First-principles data

| Compound | Space group | System | Method | Remark | Result | experimental value |
|---|---|---|---|---|---|---|
| HfZrO4 | Pc, No. 7 | biaxially strained by +2% in the (100) plane | DFT (LDA) | - | hole mass (harmonic mean over directions) 1.311 m_e; energy relative to the unstrained cell 10.81 meV/atom; mean in-plane stress, positive in tension 7.859 GPa | - |
| MoSTe | R3m, No. 160 | biaxially strained by -0.8% in the (0001) plane | r2SCAN+D3(BJ) | - | strain normal to the (0001) plane 0.509 % | - |
| In2AlAsSb2 | P3m1, No. 156 | biaxially strained by +1% in the (0001) plane | DFT-r2SCAN | - | lattice constant a 4.488 Å; lattice constant c 10.83 Å; density 5.054 g/cm³; mean distance to the nearest neighbour 2.676 Å; shortest distance from Al to its first shell of neighbours 2.669 Å; longest distance from Al to its first shell of neighbours 2.720 Å | - |
| lonsdaleite Ge | - | +3% strain applied along the [11-20] axis | Tersoff (force field) | without LO-TO splitting | highest zone-center phonon frequency 327 cm⁻¹ | unstrained Ge (4-layer polytype, P63/mmc): highest zone-centre phonon = 299 cm⁻¹ (powder, Raman) |
| VTiNbO6 | Cm, No. 8 | - | DFT-PBE | - | lattice constant a 14.52 Å; lattice constant b 3.021 Å; lattice constant c 4.814 Å; density 4.527 g/cm³; mean distance to the nearest neighbour 1.948 Å; β of the conventional cell 91.74 ° | - |
| HfTiO4 | C2/m, No. 12 | C2/m chemical order, 75% hetero-pairs | DFT-PBEsol | doubtful: it includes the strain energy of another functional's geometry | formation energy -3.37 eV per atom | HfTiO4 (orthorhombic alpha-PbO2 type, disordered, Pbcn): formation enthalpy = -2034 kJ/mol (powder, 298 K, oxide-melt solution calorimetry with tabulated oxide enthalpies) |
| Hf3VO8 | Pmm2, No. 25 | - | SCAN | - | largest spin moment on one atom 1.017 μB | - |
| AlB3N2Sb2 | Cm, No. 8 | - | DFT-PBEsol | - | formation energy 0.09 eV per atom | - |
| rock salt NbN | - | - | DFT-PBE | - | volume 10.9 Å³ per atom | volume = 10.52 Å³/atom (diffraction) |
| LiAg3O2 | Pn-3m, No. 224 | - | MACE-MPA-0 (machine-learned potential) | without LO-TO splitting | highest zone-center phonon frequency 311 cm⁻¹ | - |
| WMo3S8 | Pmm2, No. 25 | biaxially strained by +1.5% in the (010) plane | PBE+D3(BJ) | - | longest distance from W to its first shell of neighbours 2.415 Å; strain normal to the (010) plane -0.499 % | - |
| Hf2ZrTiN4 | P2/m, No. 10 | biaxially strained by -1% in the (001) plane | PET-OMAD-S (machine-learned potential) | - | energy relative to the unstrained cell 2.762 meV/atom; mean in-plane stress, positive in tension -4.068 GPa | - |
| In7P6As | R3m, No. 160 | - | DFT-PBEsol | - | formation energy -0.20 eV per atom | - |
| Sr2Ti2Bi2OF2 | I4/mmm, No. 139 | - | DFT-PBEsol | - | theoretical band gap 0.00 eV | - |
| hedenbergite (CaFeSi2O6) | - | -1.5% strain applied along the [001] axis | DFT-r2SCAN | - | lattice constant a 9.876 Å; lattice constant b 9.024 Å; lattice constant c 5.125 Å; density 3.706 g/cm³; mean distance to the nearest neighbour 1.734 Å; shortest distance from Si to its first shell of neighbours 1.591 Å | CaFeSi2O6 (C2/c): a = 9.851, b = 9.021, c = 5.252 Å (powder XRD, on the paper's own axes); unstrained CaFeSi2O6 (hedenbergite, C2/c): density = 3.64 g/cm³ (calculated from X-ray cell) |
| Sn2SSe3 | P-3m1, No. 164 | +1% strain applied along the [1-100] axis | HSE06@PBE | - | theoretical band gap 1.04 eV | - |